r2SCAN meta-GGA run on K2RbSbCl6 (Fm-3m) finished: theoretical density = 2.253 g/cc, mean nearest-neighbor separation = 2.954 angstrom, lattice parameter a = 11.37 angstrom, average nearest-neighbor distance at the 6-coordinate Sb site = 2.635 angstrom
DFT (PBE) run on MoGe (P213), +1% biaxial strain in the (001) plane finished: theoretical density = 8.832 g/cc, mean nearest-neighbor separation = 2.516 angstrom, minimum distance from Ge to its nearest neighbors = 2.516 angstrom, longest Ge–neighbour distance in the first coordination sphere = 3.118 angstrom, (001) out-of-plane strain = -0.606 %
r2SCAN meta-GGA run on Sc2Mg (P63/mmc) finished: theoretical density = 2.613 g/cc, mean nearest-neighbor separation = 3.037 angstrom, lattice parameter a = 5.105 angstrom, c-axis lattice parameter = 6.432 angstrom, average nearest-neighbor distance at the 11-coordinate Mg site = 3.220 angstrom
DFT (PBE) run on NbVO4 (P2/m) (remark: not the ground state) finished: theoretical density = 5.159 g/cc, mean nearest-neighbor separation = 1.998 angstrom, lattice parameter a = 4.726 angstrom, b lattice parameter = 2.995 angstrom, c-axis lattice parameter = 4.727 angstrom, β (conventional cell) = 90.97 degrees
DFT (PBE) run on PdCoNi2 (F-43m) finished: theoretical density = 9.514 g/cc, mean nearest-neighbor separation = 2.521 angstrom, lattice parameter a = 5.823 angstrom, average nearest-neighbor distance at the 8-coordinate Pd site = 2.521 angstrom
DFT (PBEsol) run on Pt7Rh (P4/mmm) finished: theoretical density = 20.30 g/cc, mean nearest-neighbor separation = 2.691 angstrom, lattice parameter a = 6.677 angstrom, c-axis lattice parameter = 2.694 angstrom, average nearest-neighbor distance at the 12-coordinate Pt site = 2.816 angstrom
DFT (PBE) run on AuAg (Pm-3m) finished: theoretical density = 13.96 g/cc, mean nearest-neighbor separation = 2.866 angstrom, lattice parameter a = 3.310 angstrom, shortest distance between gold and a neighbouring atom = 2.866 angstrom
r2SCAN meta-GGA run on HfZrO4 (P4/mmm) finished: theoretical density = 8.541 g/cc, mean nearest-neighbor separation = 2.187 angstrom, lattice parameter a = 3.580 angstrom, c-axis lattice parameter = 5.063 angstrom, average nearest-neighbor distance at the 8-coordinate Zr site = 2.200 angstrom
r2SCAN+rVV10 run on ScPbPI2 (P-6m2) finished: theoretical density = 4.543 g/cc, mean nearest-neighbor separation = 2.944 angstrom, lattice parameter a = 4.304 angstrom, c-axis lattice parameter = 12.23 angstrom, average nearest-neighbor distance at the 3-coordinate Sc site = 2.485 angstrom
DFT (PBEsol) run on Zr4NbN5 (Immm) finished: theoretical density = 7.602 g/cc, mean nearest-neighbor separation = 2.247 angstrom, lattice parameter a = 3.191 angstrom, b lattice parameter = 4.526 angstrom, c-axis lattice parameter = 15.97 angstrom, average nearest-neighbor distance at the 6-coordinate Zr site = 2.263 angstrom
DFT (PBEsol) run on Sc2AlN3 (P-3m1) finished: theoretical density = 4.310 g/cc, mean nearest-neighbor separation = 2.153 angstrom, lattice parameter a = 3.075 angstrom, c-axis lattice parameter = 7.475 angstrom, average nearest-neighbor distance at the 6-coordinate Al site = 2.103 angstrom
DFT (PBEsol) run on CsAgF2 (P4/mmm) finished: theoretical density = 5.578 g/cc, mean nearest-neighbor separation = 2.713 angstrom, lattice parameter a = 3.911 angstrom, c-axis lattice parameter = 5.426 angstrom, average nearest-neighbor distance at the 6-coordinate Ag site = 2.748 angstrom
DFT (PBEsol) run on wurtzite-stannite Cu2ZnGeS4 (Pmn21) finished: theoretical density = 4.488 g/cc, mean nearest-neighbor separation = 2.259 angstrom, lattice parameter a = 7.379 angstrom, b lattice parameter = 6.433 angstrom, c-axis lattice parameter = 6.132 angstrom, average nearest-neighbor distance at the 4-coordinate Ge site = 2.255 angstrom; vs measured: density = 4.35 g/cm³ (orthorhombic), a = 7.509, b = 6.479, c = 6.192 Å (powder, on the paper's own axes)
DFT (PBE) run on InAuO (P4/mmm) finished: theoretical density = 9.951 g/cc, mean nearest-neighbor separation = 2.324 angstrom, lattice parameter a = 3.483 angstrom, c-axis lattice parameter = 4.508 angstrom, average nearest-neighbor distance at the 4-coordinate Au site = 2.463 angstrom
DFT (PBE) run on CoCdO3 (R-3) finished: theoretical density = 6.449 g/cc, mean nearest-neighbor separation = 1.951 angstrom, lattice parameter a = 5.100 angstrom, c-axis lattice parameter = 15.04 angstrom, shortest distance between cobalt and a neighbouring atom = 1.886 angstrom
DFT (PBE) run on cubic BaTiO3 (Pm-3m), +3% biaxial strain in the (001) plane finished: theoretical density = 5.703 g/cc, mean nearest-neighbor separation = 2.191 angstrom, minimum distance from O to its nearest neighbors = 1.973 angstrom, longest O–neighbour distance in the first coordination sphere = 2.074 angstrom, (001) out-of-plane strain = -2.004 %; vs measured: unstrained BaTiO3 (cubic perovskite, Pm-3m): density = 6 g/cm³
DFT (PBEsol) run on TiSi (Fm-3m) finished: theoretical density = 3.947 g/cc, mean nearest-neighbor separation = 2.519 angstrom, lattice parameter a = 5.037 angstrom, shortest distance between titanium and a neighbouring atom = 2.519 angstrom; vs measured: TiSi (FeB type, Pnma): density = 4.34 g/cm³
DFT-LDA run on Hf3VO8 (Pmm2) finished: theoretical density = 9.743 g/cc, mean nearest-neighbor separation = 1.982 angstrom, lattice parameter a = 3.460 angstrom, b lattice parameter = 6.977 angstrom, c-axis lattice parameter = 5.044 angstrom, average nearest-neighbor distance at the 4-coordinate V site = 1.929 angstrom
DFT-LDA run on GdYO3 (P3m1) finished: theoretical density = 7.404 g/cc, mean nearest-neighbor separation = 2.261 angstrom, lattice parameter a = 3.647 angstrom, c-axis lattice parameter = 5.729 angstrom, average nearest-neighbor distance at the 7-coordinate Gd site = 2.362 angstrom
DFT (PBE) run on MnCoB2 (P21/m) finished: theoretical density = 6.994 g/cc, mean nearest-neighbor separation = 1.961 angstrom, lattice parameter a = 4.008 angstrom, b lattice parameter = 3.018 angstrom, c-axis lattice parameter = 5.319 angstrom, β (conventional cell) = 90.63 degrees
DFT (PBE) run on spinel Y2CdSe4 finished: theoretical density = 4.899 g/cc, mean nearest-neighbor separation = 2.748 angstrom, lattice parameter a = 11.80 angstrom, average nearest-neighbor distance at the 4-coordinate Cd site = 2.699 angstrom; vs measured: a = 11.65 Å (spinel)
rev-vdW-DF2 run on Ge4S2SeTe (Pmm2) finished: theoretical density = 5.067 g/cc, mean nearest-neighbor separation = 2.504 angstrom, lattice parameter a = 4.011 angstrom, b lattice parameter = 4.044 angstrom, c-axis lattice parameter = 11.34 angstrom, mean first-shell distance at the Ge site = 2.734 angstrom
DFT (PBE) run on V6GeSi (Pm-3), -0.5% uniaxial strain along [001] finished: theoretical density = 6.376 g/cc, mean nearest-neighbor separation = 2.386 angstrom, minimum distance from V to its nearest neighbors = 2.292 angstrom, longest V–neighbour distance in the first coordination sphere = 2.903 angstrom, ⟨ε⊥⟩ = 0.171 %
DFT (PBE) run on tetragonal La2CoO4 (I4/mmm), +2% uniaxial strain along [100] finished: theoretical density = 6.999 g/cc, mean nearest-neighbor separation = 2.147 angstrom, longest O–neighbour distance in the first coordination sphere = 2.324 angstrom